First-principles data

[GGA-PBEsol] monoclinic Ga4N2PAs [Pm], +2.4% biaxial strain parallel to (010): lattice constant a = 6.071 Å, lattice constant b = 3.460 Å, lattice constant c = 6.294 Å, density = 5.185 g/cm³, mean distance to the nearest neighbour = 2.087 Å, shortest distance from P to its first shell of neighbours = 2.265 Å
[GGA-PBEsol] ZrSn2S6, isolated sheet: ionization energy = 6.66 eV
[r²SCAN] 1T-NbTe2 [P-3m1], shear strain of +2.25% between the [1-100] and [0001] directions: density of states within about 0.2 eV of the Fermi level = 0.606 states/eV per atom, mean Fermi velocity = 4.864 10⁵ m/s
[GGA-PBEsol] triclinic HfGeSi2O8 [P1]: volume = 10.0 Å³ per atom
[vdW-DF-cx] trigonal VPt2Se4Te2 [P-3m1]: magnetic moment = 0.16 μB per atom
[EAM (force field)] A15 Ta3Au [Pm-3n], +1.5% biaxial strain in the (001) plane: energy relative to the unstrained cell = 8.028 meV/atom, mean in-plane stress, positive in tension = 4.466 GPa
[MACE-MPA-0 (machine-learned potential)] L12 VPd3: volume = 15.0 Å³ per atom; vs experimental value: VPd3 (I4/mmm): volume 14.34 Å³/atom (diffraction)
[GGA-PBEsol] tetragonal YTaO4 [P-4m2]: calculated band gap = 2.32 eV; vs experimental value: YTaO4 (phase not stated): optical gap 5.0 eV (luminescence excitation spectrum)
[rVV10] hexagonal YPbNI2 [P-6m2]: volume = 30.0 Å³ per atom
[WC] tetragonal MnFe2CoNi8 [P4mm] (remark: doubtful: it includes the strain energy of another functional's geometry): formation energy = -0.07 eV per atom
[r²SCAN] MgCdZnSe3 [P3m1]: calculated band gap = 1.59 eV
[GGA-PBE] orthorhombic HfZr3O8 [Pmm2], -0.8% biaxial strain parallel to (100): volume = 11.4 Å³ per atom
[HSE06@PBE] hexagonal InGaO3, biaxially strained by -4.5% in the (11-20) plane, cell otherwise fixed: calculated band gap = 4.13 eV; vs experimental value: unstrained InGaO3 (β-Ga2O3 type, C2/m): band gap 3.3 eV (approximate)
[GGA-PBE] SiGe [Pmm2], +0.8% biaxial strain in the (001) plane: lattice constant a = 3.993 Å, lattice constant b = 7.990 Å, lattice constant c = 5.553 Å, density = 3.776 g/cm³, mean distance to the nearest neighbour = 2.408 Å, shortest distance from Ge to its first shell of neighbours = 2.419 Å
[GGA-PBEsol] hexagonal Ni6BAs2 [P-62m], at the lattice parameters of Ni6BSi2: density of states within about 0.2 eV of the Fermi level = 0.188 states/eV per atom
[GGA-PBEsol] trigonal HgZnSe2 [P3m1] (remark: doubtful): shear modulus (Hill average) = 18.55 GPa, Young's modulus (Hill average) = 50.08 GPa, elastic constant C11 = 76.61 GPa, elastic constant C12 = 44.53 GPa, elastic constant C13 = 38.93 GPa, elastic constant C33 = 106.6 GPa
[GGA-PBEsol] orthorhombic RhIrO4 [Cmmm]: density of states within about 0.2 eV of the Fermi level = 0.505 states/eV per atom, shear modulus (Hill average) = 104.0 GPa, Young's modulus (Hill average) = 277.6 GPa
[rev-vdW-DF2] tetragonal MgZnCl4 [P-4m2] (remark: without LO-TO splitting): highest zone-center phonon = 405 cm⁻¹
[LDA] rhombohedral GeBi2Se4 [R-3m]: bulk modulus = 57 GPa
[PET-OMat-S (machine-learned potential)] orthorhombic Sn2Si2CGe3 [Amm2]: lowest optical phonon at the zone centre (negative if imaginary) = 35.41 cm⁻¹
[PBE0@PBE] orthorhombic PbSnSSe [Amm2]: calculated band gap = 1.74 eV
[GGA-PBEsol] rhombohedral CdZnSn2O6 [R3], biaxially strained by +1% in the (0001) plane, cell otherwise fixed: mean distance to the nearest neighbour = 2.078 Å, shortest distance from O to its first shell of neighbours = 2.056 Å, longest distance from O to its first shell of neighbours = 2.328 Å
[GGA-PBEsol] BiPd [P63/mmc] (remark: doubtful): energy relative to the Cmc21 structure = 17.91 meV/atom
[AM05] fluorite-type SrCl2: volume = 28.4 Å³ per atom; vs experimental value: volume 28.23 Å³/atom (diffraction)